Calculated properties

When NaAgCu₂Se₂ in #164 is calculated with r²SCAN, the mean atomic volume is 18.8 Å³ per atom.

We ran r²SCAN on Rb₃YbF₆ in #14 and found that its mean atomic volume is 20.5 Å³ per atom.

When PbCl2-type barium bromide chloride is calculated with r²SCAN+rVV10, the mean atomic volume is 30.8 Å³ per atom.

When CsRbPdSe₂ in #44 is calculated with r²SCAN+rVV10, the mean atomic volume is 30.4 Å³ per atom.

When C₈H₁₁Br₃Ti in #2 is calculated with r²SCAN+rVV10, the mean atomic volume is 12.3 Å³ per atom. As measured, C8H11Br3Ti (P-1) has a volume of 12.73 Å³/atom (150 K, diffraction).

We ran r²SCAN on Ni₅CuZn₄ in #123 and found that its mean atomic volume is 11.4 Å³ per atom.

When LaRhPtGe₂ in #129 is calculated with r²SCAN, the mean atomic volume is 19.0 Å³ per atom.

We ran r²SCAN on Rb₂Pb(OH)₆ in #148 and found that its mean atomic volume is 11.8 Å³ per atom.

When Rb3NdHo2Te6 in C2/m is calculated with r²SCAN+rVV10, the mean atomic volume is 37.1 Å³ per atom.

We ran r²SCAN+rVV10 on Ca3Pb5Br16 in Cm and found that its mean atomic volume is 35.6 Å³ per atom.

When Mg6ZnBi in Amm2 is calculated with r²SCAN, the mean atomic volume is 22.3 Å³ per atom.

We ran r²SCAN+rVV10 on KSnS₄ in #14 and found that its mean atomic volume is 26.7 Å³ per atom.

When Ba₁₀In₂N₃ in #12 is calculated with r²SCAN+rVV10, the mean atomic volume is 35.3 Å³ per atom.

We ran r²SCAN+U on Mg3V2Si4O14 in C2/c and found that its mean atomic volume is 11.2 Å³ per atom.

We ran r²SCAN on HfIrPtZn in #216 and found that its mean atomic volume is 15.9 Å³ per atom.

When In4Sn3 in R-3m is calculated with r²SCAN, the mean atomic volume is 28.6 Å³ per atom.

We ran r²SCAN on Ti₂FeRh₉ in #123 and found that its mean atomic volume is 13.8 Å³ per atom.

When CrTh₃N₆ in #36 is calculated with r²SCAN, the mean atomic volume is 15.5 Å³ per atom.

When RaAg6Se4 in I4/mmm is calculated with r²SCAN, the mean atomic volume is 23.7 Å³ per atom.

When Pd₃CuAl₄ in #123 is calculated with r²SCAN, the mean atomic volume is 13.9 Å³ per atom.

When Ba3(PO4)2 in P21/c is calculated with r²SCAN, the mean atomic volume is 20.1 Å³ per atom. Experiment gives Ba3(PO4)2 (R-3m) a volume of 14.54 Å³/atom (diffraction).

When Tl₂Y₂ZrSe₆ in #12 is calculated with r²SCAN+rVV10, the mean atomic volume is 29.5 Å³ per atom.

We ran r²SCAN on Sr₄CrN₄ in #62 and found that its mean atomic volume is 19.7 Å³ per atom.

We ran r²SCAN on Li₄Lu₂O₅ in #65 and found that its mean atomic volume is 11.6 Å³ per atom.